When TaNb₂Ru₃ in P4/mmm, No. 123 (under biaxial strain of -1.2% in the (100) plane) is calculated with GGA-PBE, the lattice constant c is 10.14 Å, the density is 11.71 g/cm³, the mean distance to the nearest neighbour is 2.717 Å, the shortest distance from Ta to its first shell of neighbours is 2.689 Å, the longest distance from Ta to its first shell of neighbours is 2.689 Å and the strain normal to the (100) plane is 1.336 %.

We ran GGA-PBEsol on MgZnO₂ in R3̄m, No. 166 (uniaxial strain ∥ [11̄00]: +1%) and found that its lattice constant c is 14.59 Å, its density is 5.270 g/cm³, its mean distance to the nearest neighbour is 2.109 Å, its shortest distance from O to its first shell of neighbours is 2.100 Å, its longest distance from O to its first shell of neighbours is 2.163 Å and its mean transverse strain is -0.261 %.

When GaAl3N4 in R-3m (-0.75% biaxial strain in the (11-20) plane) is calculated with GGA-PBE, the lattice constant c is 28.36 Å, the density is 4.962 g/cm³, the mean distance to the nearest neighbour is 2.036 Å, the shortest distance from Al to its first shell of neighbours is 2.024 Å, the longest distance from Al to its first shell of neighbours is 2.047 Å and the strain normal to the (11-20) plane is 0.244 %.

We ran GGA-PBE on RhPtCu₆ in P6̄m2, No. 187 (under biaxial strain of -2% in the (101̄0) plane) and found that its lattice constant c is 4.188 Å, its density is 11.11 g/cm³, its mean distance to the nearest neighbour is 2.572 Å, its shortest distance from Cu to its first shell of neighbours is 2.557 Å, its longest distance from Cu to its first shell of neighbours is 2.768 Å and its strain normal to the (10-10) plane is 2.522 %.

When PtNi3Ge4 in P4/mmm (at 5 GPa) is calculated with GGA-PBEsol (remark: doubtful), the lattice constant c is 12.02 Å.

When Co₄GaGe₃ in R3, No. 146 (under biaxial strain of -1% in the (112̄0) plane) is calculated with GGA-PBEsol, the lattice constant c is 7.931 Å, the density is 9.143 g/cm³, the mean distance to the nearest neighbour is 2.353 Å, the shortest distance from Ga to its first shell of neighbours is 2.391 Å, the longest distance from Ga to its first shell of neighbours is 2.837 Å and the strain normal to the (11-20) plane is 0.894 %.

When InGa2Bi3 in P3m1 (+0.75% biaxial strain in the (10-10) plane) is calculated with GGA-PBE, the lattice constant c is 11.54 Å, the density is 6.779 g/cm³, the mean distance to the nearest neighbour is 2.829 Å, the shortest distance from Bi to its first shell of neighbours is 2.802 Å, the longest distance from Bi to its first shell of neighbours is 2.966 Å and the strain normal to the (10-10) plane is -0.607 %.

When Fe₅Co₄Pd in P4/m, No. 83 (uniaxial strain ∥ [110]: -2.4%) is calculated with GGA-PBEsol, the lattice constant c is 2.754 Å, the density is 9.052 g/cm³, the mean distance to the nearest neighbour is 2.416 Å, the shortest distance from Pd to its first shell of neighbours is 2.555 Å, the longest distance from Pd to its first shell of neighbours is 2.991 Å and the mean transverse strain is 1.112 %.

When Rb₃TaO₈ in I4̄2m, No. 121 (uniaxial strain ∥ [100]: -1.2%) is calculated with LDA, the lattice constant c is 7.664 Å, the density is 5.154 g/cm³, the mean distance to the nearest neighbour is 1.831 Å, the shortest distance from Rb to its first shell of neighbours is 2.697 Å, the longest distance from Rb to its first shell of neighbours is 3.237 Å and the mean transverse strain is 0.325 %. Measurements on unstrained Rb3TaO8 (I-42m) find c = 8.063 Å (powder X-ray diffraction).

We ran LDA on fresnoite (Ba₂TiSi₂O₈) (under biaxial strain of -2.25% in the (100) plane) and found that its lattice constant c is 4.994 Å, its density is 4.724 g/cm³, its mean distance to the nearest neighbour is 1.773 Å, its shortest distance from Si to its first shell of neighbours is 1.584 Å, its longest distance from Si to its first shell of neighbours is 1.651 Å and its strain normal to the (100) plane is 1.821 %. As measured, unstrained Ba2TiSi2O8 (P4bm) has a = 8.642, c = 5.63 Å (diffraction). As measured, unstrained Ba2TiSi2O8 (fresnoite, P4bm) has a density of 4.43 g/cm³.

We ran GGA-PBE on LuAl3O6 in R3 (+1.6% uniaxial strain along [1-100]) and found that its lattice constant c is 13.36 Å, its density is 5.912 g/cm³, its mean distance to the nearest neighbour is 1.915 Å, its shortest distance from Al to its first shell of neighbours is 1.863 Å, its longest distance from Al to its first shell of neighbours is 2.046 Å and its mean transverse strain is -0.463 %.

We ran GGA-PBE on Sr2TiNbO6 in P4/mmm (-1.6% uniaxial strain along [100]) and found that its lattice constant c is 8.036 Å, its density is 5.370 g/cm³, its mean distance to the nearest neighbour is 2.136 Å, its shortest distance from Ti to its first shell of neighbours is 1.972 Å, its longest distance from Ti to its first shell of neighbours is 2.011 Å and its mean transverse strain is 0.358 %.

When Pb7S4Se3 in R-3m (-2% uniaxial strain along [11-20]) is calculated with GGA-PBEsol, the lattice constant c is 73.13 Å, the density is 8.108 g/cm³, the mean distance to the nearest neighbour is 2.967 Å, the shortest distance from S to its first shell of neighbours is 2.942 Å, the longest distance from S to its first shell of neighbours is 2.963 Å and the mean transverse strain is 0.654 %.

When WIrO₆ in P4/mmm, No. 123 (under biaxial strain of -1% in the (100) plane) is calculated with GGA-PBE, the lattice constant c is 3.752 Å, the density is 7.271 g/cm³, the mean distance to the nearest neighbour is 1.885 Å, the shortest distance from Ir to its first shell of neighbours is 1.876 Å, the longest distance from Ir to its first shell of neighbours is 1.894 Å and the strain normal to the (100) plane is 0.796 %.

When NaLiTaNbO₆ in R3, No. 146 (under biaxial strain of +3% in the (112̄0) plane) is calculated with GGA-PBE, the lattice constant c is 14.37 Å, the density is 5.394 g/cm³, the mean distance to the nearest neighbour is 1.963 Å, the shortest distance from Li to its first shell of neighbours is 2.077 Å, the longest distance from Li to its first shell of neighbours is 2.684 Å and the strain normal to the (11-20) plane is -1.238 %.

When HfZr₂WF₁₂ in R3̄m, No. 166 (uniaxial strain ∥ [11̄00]: -0.75%) is calculated with LDA, the lattice constant c is 24.02 Å, the density is 4.878 g/cm³, the mean distance to the nearest neighbour is 2.016 Å, the shortest distance from W to its first shell of neighbours is 2.015 Å, the longest distance from W to its first shell of neighbours is 2.018 Å and the mean transverse strain is 0.421 %.

We ran r²SCAN on SnGe in R-3m (-1.5% biaxial strain in the (11-20) plane) and found that its lattice constant c is 21.16 Å, its density is 5.555 g/cm³, its mean distance to the nearest neighbour is 2.599 Å, its shortest distance from Ge to its first shell of neighbours is 2.572 Å, its longest distance from Ge to its first shell of neighbours is 2.625 Å and its strain normal to the (11-20) plane is 1.154 %.

We ran GGA-PBEsol on LuNi₄P₂ in P4₂/mnm, No. 136 (under biaxial strain of +1.5% in the (100) plane) and found that its lattice constant c is 3.598 Å, its density is 9.044 g/cm³, its mean distance to the nearest neighbour is 2.331 Å, its shortest distance from Lu to its first shell of neighbours is 2.744 Å, its longest distance from Lu to its first shell of neighbours is 3.135 Å and its strain normal to the (100) plane is -1.548 %. When unstrained LuNi4P2 (P42/mnm) is measured, a = 7.047, c = 3.583 Å (powder X-ray diffraction).

We ran GGA-PBEsol on Ce2TeS in P4/mmm (-0.5% biaxial strain in the (100) plane) and found that its lattice constant c is 5.936 Å, its density is 6.944 g/cm³, its mean distance to the nearest neighbour is 2.968 Å, its shortest distance from S to its first shell of neighbours is 2.968 Å, its longest distance from S to its first shell of neighbours is 2.977 Å and its strain normal to the (100) plane is 0.387 %.

We ran rev-vdW-DF2 on B₄N₃Sb in P6̄m2, No. 187 (remark: doubtful) and found that its lattice constant c is 13.02 Å.

When TaNbC₂ in P6̄, No. 174 (under biaxial strain of -2.4% in the (0001) plane) is calculated with GGA-PBEsol (remark: doubtful: the cell may not be fully relaxed), the lattice constant c is 6.106 Å, the density is 10.70 g/cm³, the mean distance to the nearest neighbour is 2.143 Å, the shortest distance from Ta to its first shell of neighbours is 2.131 Å, the longest distance from Ta to its first shell of neighbours is 2.166 Å and the strain normal to the (0001) plane is 1.717 %.

We ran GGA-PBEsol on Ru7Rh3 in P3m1 (+2% biaxial strain in the (10-10) plane) and found that its lattice constant c is 21.75 Å, its density is 12.28 g/cm³, its mean distance to the nearest neighbour is 2.639 Å, its shortest distance from Rh to its first shell of neighbours is 2.674 Å, its longest distance from Rh to its first shell of neighbours is 2.767 Å and its strain normal to the (10-10) plane is -1.283 %.

We ran GGA-PBEsol on trimanganese tellurate (Mn₃TeO₆) in R3̄, No. 148 (uniaxial strain ∥ [112̄0]: +1%) and found that its lattice constant c is 10.65 Å, its density is 5.351 g/cm³, its mean distance to the nearest neighbour is 1.994 Å, its shortest distance from O to its first shell of neighbours is 1.955 Å, its longest distance from O to its first shell of neighbours is 2.400 Å and its mean transverse strain is -0.356 %. In experiments on unstrained Mn3TeO6 (Mg3TeO6 type, R-3), the density is 5.19 g/cm³ (pycnometry). In experiments on unstrained Mn3TeO6 (rhombohedral, R-3), a = 8.867, c = 10.673 Å (ceramic, hexagonal setting, diffraction).

When Hf₂TiMoN₄ in R3m, No. 160 (under biaxial strain of +1.5% in the (112̄0) plane) is calculated with GGA-PBE, the lattice constant c is 30.89 Å, the density is 10.53 g/cm³, the mean distance to the nearest neighbour is 2.196 Å, the shortest distance from Mo to its first shell of neighbours is 2.201 Å, the longest distance from Mo to its first shell of neighbours is 2.259 Å and the strain normal to the (11-20) plane is -1.185 %.